compound; space group; case; experiment; theory; mean atomic volume [Å³ per atom]
Zn3O2Te; P1, No. 1; treated as non-magnetic; -; r2SCAN+rVV10; 17
MoBe2C2; P63/mmc, No. 194; -; -; DFT (r2SCAN); 8
Fe2SiO4; I-42d, No. 122; -; Fe2SiO4 (Pnma): volume = 10.94 Å³/atom (153 K, diffraction); hybrid DFT (HSE06); 12
Sc3TiMnP5; P4/nmm, No. 129; -; -; r2SCAN+rVV10; 18
SrAg2SnO4; P-1, No. 2; -; -; DFT (r2SCAN); 14
InWN2; P-6m2, No. 187; treated as non-magnetic; -; DFT (r2SCAN); 13
Cu2AgIn3; Fmm2, No. 42; -; -; DFT (r2SCAN); 18
InGe; P-4m2, No. 115; -; -; DFT (r2SCAN); 25
Cu3SiTe; P21, No. 4; -; -; r2SCAN+rVV10; 17
MnGaB; Cmcm, No. 63; -; -; DFT (r2SCAN); 11
Pd2HfO5; Pnma, No. 62; -; -; DFT (r2SCAN); 11
InAlNbSe5; C2/m; -; -; r2SCAN+rVV10; 24